First-principles data

When monoclinic GaCuY in C2/m is calculated with SevenNet-0 (machine-learned potential), the atomic volume is 19.2 Å^3/atom.
When tetragonal Rh2CrMg in P4/mmm is calculated with r²SCAN, the density of electronic states g(E) within roughly 0.2 eV on either side of the Fermi level is 0.720 states/eV per atom, the mean magnitude of the group velocity on the Fermi surface is 2.775 10⁵ m/s, the spin polarisation of the electronic states near the Fermi level is 56.56 %, the GH is 73.73 GPa, the E_VRH is 190.5 GPa and the C11 is 222.2 GPa.
When trigonal Hg6STe5 in P3m1 is calculated with Stillinger-Weber (force field), the frequency of the lowest Γ-point optical mode (negative values denote imaginary frequencies) is 18.72 1/cm.
When Hf4Zn2Sn5 in P2/m is calculated with SevenNet-l3i5 (machine-learned potential), the compression modulus is 76 GPa.
We ran optB88-vdW on rhombohedral Cu5Ge in R32 and found that its density of electronic states g(E) within roughly 0.2 eV on either side of the Fermi level is 0.275 states/eV per atom.
We ran HSE06 on tetragonal Ga2In in I4/mmm (uniaxial strain ε = +1% along [100]) (remark: doubtful: the k-mesh, or the interpolation on it, may be too coarse) and found that its density of electronic states g(E) within roughly 0.2 eV on either side of the Fermi level is 0.311 states/eV per atom and its mean magnitude of the group velocity on the Fermi surface is 13.16 10⁵ m/s.
We ran PBEsol on rhombohedral TlSbF6 in R-3 and found that its calculated band gap is 4.27 eV.
When monoclinic BiAuTe in C2/c (biaxial ε∥ = +2.4%, (001) plane) is calculated with HSE06, the calculated band gap is 0.52 eV.
We ran r²SCAN on InMoIr2 in P4/mmm and found that its density of electronic states g(E) within roughly 0.2 eV on either side of the Fermi level is 0.469 states/eV per atom and its mean magnitude of the group velocity on the Fermi surface is 6.533 10⁵ m/s.
We ran r²SCAN on tetragonal Ni2Rh4Ti2B in I4/mmm (+2% [110] uniaxial strain, lateral dimensions fixed) and found that its density of electronic states g(E) within roughly 0.2 eV on either side of the Fermi level is 0.658 states/eV per atom, its strain energy Es is 5.410 meV/atom and its uniaxial stress (+ tensile, − compressive) is 6.675 GPa.
We ran DD-r2SCANH on SrTiV2O8 in P-3m1 and found that its calculated band gap is 4.52 eV.
When tetragonal HgInPd10Se2 in I4/mmm (biaxial ε∥ = -1%, (001) plane) is calculated with r²SCAN, the cell parameter a is 5.673 angstrom, the c is 14.37 angstrom, the ρ_calc is 11.04 g/cc, the mean nearest-neighbour (NN) spacing is 2.628 angstrom, the smallest first-neighbour distance of palladium is 2.545 angstrom and the first-shell Pd bond distance (max.) is 3.132 angstrom.
We ran PET-OMat-S (machine-learned potential) on orthorhombic NiCo3Ir in Imm2 and found that its enthalpy of formation is 0.04 eV per atom.
We ran r²SCAN on CeGaO3 in Pm-3m and found that its total magnetic moment per atom is 0.20 μB per atom.
We ran BEEF-vdW on orthorhombic NiFeMo6Nb8 in Fmmm (under an applied pressure of 12 GPa) and found that its density of electronic states g(E) within roughly 0.4 eV on either side of the Fermi level is 0.768 states/eV per atom.
When C14H8Se2 in P21/c is calculated with HSE06+D3, the cell parameter a is 11.91 angstrom, the cell length b is 6.062 angstrom, the c is 8.360 angstrom, the ρ_calc is 1.940 g/cc, the mean nearest-neighbour (NN) spacing is 1.225 angstrom and the conventional unit-cell parameter β is 108.6 deg. Experimentally, it has a = 12.037, b = 6.025, c = 8.42 Å (on the paper's own axes).
When monoclinic Sn2Mn2MgO5 in Cm is calculated with HSE06 (remark: not the ground state), the calculated band gap is 1.39 eV.
When tetragonal HgI in I4/mmm (under an applied pressure of 0.5 GPa) is calculated with DD-RSH-CAM, the calculated lowest direct band-gap energy E_dir is 2.690 eV.
When orthorhombic AlGaInN3 in Pmm2 (Pmm2-ordered, unlike-pair fraction 20%) is calculated with GW (G₀W₀@r2SCAN), the calculated band gap is 1.84 eV.
We ran r²SCAN on tetragonal PdCoY2C in P4/mmm and found that its cell parameter a is 4.967 angstrom, its c is 3.571 angstrom, its ρ_calc is 6.693 g/cc, its mean nearest-neighbour (NN) spacing is 2.319 angstrom, its smallest first-neighbour distance of cobalt is 1.786 angstrom and its first-shell Co bond distance (max.) is 1.786 angstrom.
We ran HISS on monoclinic Gd2BaS3 in C2/m and found that its total magnetic moment per atom is 0.00 μB per atom.
We ran PBEsol on rhombohedral Al2In2ScN5 in R3m (R3m-ordered, unlike-pair fraction 10%) and found that its enthalpy of formation is -0.85 eV per atom.
We ran PBEsol+D3(BJ) on BaZnPbGa2 in Imm2 and found that its density of electronic states g(E) within roughly 0.2 eV on either side of the Fermi level is 0.286 states/eV per atom.
When rhombohedral SnZnCl6 in R-3 is calculated with HSE06, the calculated lowest direct band-gap energy E_dir is 3.163 eV.